DFT results

- Y₄Zn₃Al (Pmmm), Zr replacing Y (next to 2 Al and 6 Zn), 1 in 16: HSE06 energy of substitution 0.53 eV
- Sc₆In₂O (Fm-3m): LDA calculated energy band gap 0.00 eV
- Ag₃SeF₂ (Immm), neutral missing Se atom, 30-atom cell: r2SCAN electronic DOS in a window of about ±0.4 eV centered on the Fermi energy 0.203 states/eV per atom
- Ca₂MgTeS₂ (Immm): PBEsol ΔH_f -1.69 eV/atom
- BeHg4S5 (I-4): SevenNet-0 (machine-learned potential) bulk modulus B_0 52 GPa
- In₂Ga₂P₃As (Fmm2), Al replacing Ga, 1 in 8: PBEsol energy of substitution -0.36 eV
- CaHf3Pd12 (P4/mmm), W substituting for Hf (site 1 of 2), 1 in 6: r2SCAN a-axis length 3.988 Å, unit-cell parameter c 16.07 Å, ⟨d_NN⟩ (dopant site, 12-fold coordination) 2.769 Å, relative change in volume per atom -0.693 %
- LaIrGe (P6₃/mmc), (11-20) surface plane, 8.5 Å film: r²SCAN+SOC electronic DOS in a window of about ±0.2 eV centered on the Fermi energy 0.574 states/eV per atom
- PuOCl (P4/nmm), (100) surface plane, 9.8 Å film: r2SCAN (remark: doubtful) work function φ 2.95 eV
- Fe3CoP4 (Pm), neutral P vacancy (site 4 of 4), 32-atom cell, from the pure elements: PET-OMat-S (machine-learned potential) formation enthalpy 2.81 eV
- Ga₆As₅Sb (Pm), Al replacing Ga (site 2 of 6), 1 in 24: PBEsol energy of substitution -0.21 eV
- Y₂Cu₄AlGe₃ (C222), Zn replacing Ge (5-fold site), 1 in 9: PBEsol energy of substitution 1.06 eV
- GaAl₄P₂As₃ (R3m), (11-20) surface plane, 4.0 Å film: LDA calculated smallest direct gap 2.059 eV
- TaBi₆O₁₂ (R-3), neutral He at an interstitial site, 38-atom cell: vdW-DF3-opt2 (remark: doubtful: the cells may differ in a second way, such as a distortion that only some of them made, so their differences needn't come from the stated change) electronic DOS in a window of about ±0.4 eV centered on the Fermi energy 0.062 states/eV per atom
- BeB2C2 (Pmmn), neutral C vacancy (site 2 of 3), 40-atom cell, from the pure elements: PBEsol formation enthalpy 4.36 eV
- TiPt3Si6 (P3m1), (11-20) surface, 7.6 Å film: PBEsol work function φ 4.79 eV
- scheelite-type CsTcO₄, (100) surface plane, 9.0 Å film: HSE12s calculated energy band gap 4.75 eV
- KLi2F3 (I4/mmm): PET-MAD-S 1.6 (machine-learned potential) (remark: doubtful: the cell is unstable against strain in DFT) elastic stiffness c11 66.92 GPa, elastic stiffness c12 98.14 GPa, elastic stiffness c13 12.10 GPa, elastic stiffness c33 95.51 GPa, elastic stiffness c44 19.57 GPa
- FeGaAl (I4mm): PBEsol calculated energy separation between the highest filled and lowest empty states 0.000 eV
- Ag₂CuSnS₄ (I-4), neutral O at an interstitial site, 32-atom cell, from the pure elements: PBEsol formation enthalpy -0.38 eV
- Y4Rh (I-42d), Co substituting for Rh, 1 in 6: PBEsol electronic DOS in a window of about ±0.4 eV centered on the Fermi energy 1.184 states/eV per atom, degree of spin polarisation around E_F 0.86 %, maximum atom-resolved spin moment 0.039 μ_B
- Fe₃Pt₄Ni₂ (C2/m): PBEsol+DMFT max. long-lived d moment (PM state) 2.727 μ_B, largest instantaneous d-shell magnetic moment 2.909 μ_B
- orthorhombic WP, (010) surface plane, 9.7 Å film: r²SCAN+SOC (remark: doubtful: it includes the strain energy of another functional's geometry) specific surface energy 2.10 J m⁻²
- AgZnGaSe₃ (Cm): r2SCAN a-axis length 13.56 Å, b 4.008 Å, unit-cell parameter c 5.928 Å
- YRhPtSi₂ (I-4m2), neutral Rh-on-Pt antisite, 25-atom cell: HSE06 electronic DOS in a window of about ±0.4 eV centered on the Fermi energy 0.381 states/eV per atom
- MoCo₂Pt, thin (100)-oriented layer, about 7 Å thick, with Rh for the outermost Co: PBEsol magnetic moment per atom 0.25 μB per atom
- MgO2 (Pa-3): r²SCAN+rVV10 calculated largest gap near E_F 4.688 eV, calculated energy separation between the highest filled and lowest empty states 4.688 eV; vs observed: MgO2 (Pa-3): optical gap = 4.41 eV (nanostructure, UV-Vis absorption)
- NbW₃ (Fm-3m), neutral Nb-on-W antisite (next to 4 Nb and 4 W), 32-atom cell: HISS electronic DOS in a window of about ±0.4 eV centered on the Fermi energy 0.344 states/eV per atom
- V3Mo (Cmcm), (001) surface, 8.6 Å film: PET-OMat-S (machine-learned potential) specific surface energy 2.45 J m⁻²
- TiSi₄C₅ (Imm2), B replacing C (next to 4 Si), 1 in 25: r2SCAN a-axis length 3.124 Å, b 15.84 Å, unit-cell parameter c 4.438 Å, ⟨d_NN⟩ (dopant site, 4-fold coordination) 1.974 Å, relative change in volume per atom 0.951 %
- Sr₅Se₄Te (I4/m), (001) surface plane, 6.3 Å film: HSE06 average nearest-neighbor distance ⟨d_NN⟩ 3.096 Å, geometric slab thickness excluding atomic radii 3.843 Å, shortest nearest-neighbor distance 3.063 Å
- HfZrN2 (P-6m2): HISS electronic DOS in a window of about ±0.4 eV centered on the Fermi energy 0.197 states/eV per atom, Voigt–Reuss–Hill shear modulus 182.4 GPa, Young's modulus (Voigt–Reuss–Hill average) 451.4 GPa, elastic stiffness c11 577.7 GPa, elastic stiffness c12 163.2 GPa, elastic stiffness c13 116.8 GPa